| Crystal | Symmetry | System | Functional | Remark | Volume [Å³ per atom] | expt. |
|---|---|---|---|---|---|---|
| Fe₃CoB₄ | C222 | - | PET-OMat-S (machine-learned potential) | - | 8 | - |
| CdPTe3 | R-3 | - | rev-vdW-DF2 | - | 30 | - |
| SrVBi₂ | I4/mmm | - | PET-OMat-S (machine-learned potential) | - | 30 | - |
| TiTaSi₄ | Amm2 | biaxial ε∥ = +1.5%, (001) plane | MACE-MPA-0 (machine-learned potential) | - | 15 | - |
| GeTiO₃ | Amm2 | at 8 gigapascals | MACE-MPA-0 (machine-learned potential) | - | 12 | - |
| Co₂Ni₃Cu₃ | P4mm | - | SevenNet-0 (machine-learned potential) | - | 11 | - |
| CsSn₄As₃ | P4/mmm | - | PET-MAD-S 1.6 (machine-learned potential) | doubtful: it relaxed to a cell whose proportions differ from the given one's by over 8% | 32 | - |
| MgSnTa2O8 | Amm2 | - | PBE | - | 14 | - |
| Pt2Al3 | P-3m1 | - | EAM (force field) | - | 16 | - |
| FeCo9 | Amm2 | - | PET-OMat-S (machine-learned potential) | - | 11 | - |
| Sn₂PtS₅Se | P3m1 | uniaxially strained by -1% along [0001] | PET-OMat-S+D3(BJ) (machine-learned potential) | - | 21 | - |
| ordered Hf₀.₅Zr₀.₅N | P6̄m2 | - | PBE | - | 12 | - |
| ordered HgS₀.₅Se₀.₅ | P3m1 | biaxial ε∥ = +1.2%, (0001) plane | PET-OMat-S (machine-learned potential) | - | 29 | - |
| HfSnSi₂O₈ | P3 | at 4 gigapascals | PBEsol | - | 18 | - |
| ReSTe | R3m | - | r2SCAN+rVV10 | - | 21 | ReSTe (F-43m): volume = 21.19 Å³/atom (diffraction) |
| ZrTaNb2N4 | P2/m | at 2.5 GPa | PET-OMAD-S (machine-learned potential) | - | 11 | - |
| Pb5S4Se | I4/mmm | - | LDA | - | 26 | - |
| Sr2TiRuO6 | P4/mmm | - | PBE | - | 12 | - |
| Rb₅PI₂ | P4/mmm | - | PBE+D3(BJ) | - | 55 | - |
| TiWCP | R3m | - | r2SCAN | - | 13 | - |
| Al | - | at 16 gigapascals | r2SCAN | - | 14 | Al (Fm-3m) at ambient pressure: volume = 16.41 Å³/atom (diffraction) |
| SnSrHf₂O₆ | P4/mmm | - | SevenNet-0 (machine-learned potential) | - | 14 | - |
| EuRe₂AlC | Cmcm | - | PBE+U | - | 17 | - |
| AgCd₂CCl | Pmm2 | Pmm2 configuration | PBE | - | 19 | - |
| SnGeSiN₄ | P2₁/m | - | MACE-MPA-0+D3(BJ) (machine-learned potential) | - | 13 | - |
| Ba₂LaRuSe₆ | R3̄ | at 1.5 gigapascals | PET-OMat-S (machine-learned potential) | - | 29 | - |
| ordered PbS₀.₅Se₀.₅ | R3̄m | - | CHGNet 0.3.0 (machine-learned potential) | - | 29 | - |
| ordered GaTe₀.₅S₀.₅ | Fmmm | at 1.5 gigapascals | r2SCAN | - | 24 | - |
| K₂RbBiCl₆ | Fm3̄m | - | PBE | - | 39 | - |
| TiO₂ | P4₂/nmc | - | PBEsol | - | 10 | TiO2 (P42/mnm): volume = 10.39 Å³/atom (diffraction) |
| MnIrPt₄Al₂ | R3̄m | - | PET-OMat-S (machine-learned potential) | - | 15 | - |
| ilmenite-type ZnTiO₃ | R3̄ | biaxial ε∥ = -2.4%, (112̄0) plane | rigid-ion Morse (force field) | - | 10 | - |